Simulation summary

Formula	Symmetry	Case	Method	Remark	Result	measured
ZnTl₂SnAs₄	I4̄2m	in the unit cell of ZnTl₂SnP₄	GGA-PBEsol	without LO-TO splitting	highest Γ-point phonon frequency 267 1/cm	-
rock-salt SrSe	Fm-3m	-1.2% biaxial strain in the (001) plane	GGA-PBEsol	-	E_strain 3.439 meV/atom; half-trace of the in-plane stress tensor (compression negative) -1.530 GPa	-
Ni4ZnAl3	P4/mmm	-	OFR2	doubtful: it includes the strain energy of another functional's geometry	formation energy from the elements -0.56 eV/atom	-
BaSb2O6	P4/mmm	+2% biaxial strain in the (001) plane	HSE06	-	V/N 14.2 Å³/atom	unstrained BaSb2O6 (P-31m): volume = 15.59 Å³/atom (294 K, diffraction)
CaFeBiHfO₆	R3	-	HSE06	not the ground state	formation energy from the elements -2.36 eV/atom	-
InSiTe₃	P3̄1m	-	HSE06+D3(BJ)	-	calculated energy gap 0.77 eV	-
ordered In₀.₈Ga₀.₂As₀.₈Sb₀.₂	I4̄m2	-	HSE06	-	calculated energy gap 0.22 eV	-
HfNi₂Si₂	I4/mmm	-	HSE12s	without LO-TO splitting	highest Γ-point phonon frequency 499 1/cm	-
La₂LuScO₆	P6̄m2	-	TASK	-	conduction-band effective mass 0.55 m_e	-
PtSe	P4₂/mmc	-	r²SCAN	-	shear modulus (VRH average) 25.17 GPa; isotropic Young's modulus in the Voigt–Reuss–Hill (VRH) scheme 70.54 GPa; second-order elastic constant C11 172.6 GPa; second-order elastic constant C12 49.39 GPa; second-order elastic constant C13 107.7 GPa	-
SrCa₂Zr₃N₆	C2/m	-	HSE06	-	calculated energy gap 1.33 eV	-
K₂PbSe₂O₈	R3̄m	-2.4% biaxial (112̄0) strain at constant perpendicular cell length	PET-OMat-S+D3(BJ) (machine-learned potential)	-	E_strain 6.239 meV/atom; half-trace of the in-plane stress tensor (compression negative) -2.889 GPa	-
LiYAuIn	F4̄3m	-	TASK	-	orientationally averaged effective hole mass (harmonic average) 0.241 m_e	-
Mg₅ZnO₆	Amm2	-	BLYP+D3(BJ)	-	formation energy from the elements -2.86 eV/atom	-
silicon diselenide (SiSe₂)	Ibam	8 GPa	LDA	without LO-TO splitting	highest Γ-point phonon frequency 511 1/cm	SiSe2 (bulk chain structure of edge-sharing tetrahedra, Ibam) at ambient pressure: highest zone-centre phonon = 515 cm⁻¹ (Raman)
ordered Sn₀.₂₅Ge₀.₃₇₅Si₀.₃₇₅	Cm	-	LDA	-	enthalpy of mixing ΔH_mix from the Cm end members Ge₅Si₃ and Sn₅Si₃ 16.48 meV/atom	-
ordered Mg₀.₅Cd₀.₅Se	I4₁/amd	-	LDA	-	V/N 21.0 Å³/atom	-
BiPSe₂I₂	Pm	-	PBEsol+D3	-	V/N 30.1 Å³/atom	-
Sr₄ZnIn	P4/mmm	-	AM05	-	calculated energy gap 0.00 eV	-
TaRu3Al2	Cmmm	-	PET-OMat-S (machine-learned potential)	without LO-TO splitting	highest Γ-point phonon frequency 332 1/cm	-
Nb₅W	C2/m	-	r²SCAN	-	average bond length from Nb to its 8 closest atoms 2.845 Å	-
Sc₂Ti₃N₄	P3̄m1	-	PET-OMAD-S (machine-learned potential)	doubtful: the cell is unstable against strain in DFT	compression modulus 196 GPa	-
LaAuSe₂	Pnnm	-	TPSSh	-	calculated minimum direct band gap 2.259 eV	-
SnGe4Se4Te	R3m	-	TASK	-	calculated minimum direct band gap 0.970 eV	-